LuGaAl2O6 (R3) was studied in CHGNet 0.3.0 (machine-learned potential), where its mean atomic volume equals 10 Å^3/atom.
Within DFT-PBEsol, BaAg$_{2}$GeS$_{4}$ (I$\bar{4}$2m, no. 121) ((001)-plane biaxial strain: +1%) is found to have a mean atomic volume of 23 Å^3/atom. In the lab, unstrained BaAg2GeS4 (I-42m) shows a volume of 23.36 Å³/atom (diffraction).
Within DFT-PBE, MgAl (R$\bar{3}$m, no. 166) is found to have a mean atomic volume of 20 Å^3/atom.
rutile FeF$_{2}$ (P4$_{2}$/mnm, no. 136) was studied in DFT-r2SCAN, where its mean atomic volume equals 12 Å^3/atom. Experimentally, it has a volume of 12.16 Å³/atom (diffraction).
Within PBE+D3, In$_{2}$GaAs$_{3}$ (I$\bar{4}$m2, no. 119) ((001)-plane biaxial strain: +1.5%) is found to have a mean atomic volume of 28 Å^3/atom.
Ga$_{4}$Te$_{2}$SeS (P3m1, no. 156) was studied in PBE+D3, where its mean atomic volume equals 27 Å^3/atom.
Within PET-OMAD-S (machine-learned potential), Nb2AlC MAX phase (P63/mmc) (-0.8% biaxial strain in the (11-20) plane) is found to have a mean atomic volume of 14 Å^3/atom.
La$_{2}$NiO$_{4}$ (Fmmm, no. 69) ((110)-plane biaxial strain: -1.2%) was studied in DFT-PBEsol, where its mean atomic volume equals 13 Å^3/atom. As measured, unstrained La2NiO4 (Cmce) has a volume of 13.47 Å³/atom (diffraction).